1. tetragonal YTaO4 [P-4m2]: PET-MAD-S 1.6+D3(BJ) (machine-learned potential) average volume per atom 11.2 Å3/atom [measured: YTaO4 (P2/c): volume 12.25 Å³/atom (diffraction)]
2. rhombohedral CrCoO3 [R3c]: PBE (remark: not the ground state) average volume per atom 9.3 Å3/atom
3. tetragonal BaS2 [I4/mmm]: r2SCAN+D3(BJ) average volume per atom 28.0 Å3/atom [measured: BaS2 (C2/c): volume 29.04 Å³/atom (diffraction)]
4. orthorhombic RuCoNi2Si8 [Cmmm], under 8 GPa pressure: GFN1-xTB (tight binding) average volume per atom 14.0 Å3/atom
5. B1 CdO: PBE+U average volume per atom 13.6 Å3/atom [measured: volume 12.94 Å³/atom (diffraction)]
6. Y2BAlN4 [Pmm2]: PBE average volume per atom 12.6 Å3/atom
7. ZnSnPAs [Pmm2], +0.5% uniaxial strain along [010]: rev-vdW-DF2 average volume per atom 25.0 Å3/atom
8. rhombohedral SnSi6Ge7 [R3], (0001) plane strained biaxially by +1.6%: GFN1-xTB (tight binding) average volume per atom 24.2 Å3/atom
9. monoclinic ordered Ge0.25Si0.75O2 [C2], [001] axis strained uniaxially by -3%: LDA average volume per atom 12.6 Å3/atom
10. orthorhombic ordered In0.5Ga0.5P0.5Sb0.5 [Pmm2], (001) plane strained biaxially by +2%: PBEsol average volume per atom 27.4 Å3/atom
11. MnP-type NiSi, under 12 GPa pressure: r²SCAN average volume per atom 11.2 Å3/atom [measured: NiSi (Pnma) at ambient pressure: volume 12.15 Å³/atom (diffraction)]
12. rhombohedral LiAuReCl6 [R3]: rev-vdW-DF2 average volume per atom 22.4 Å3/atom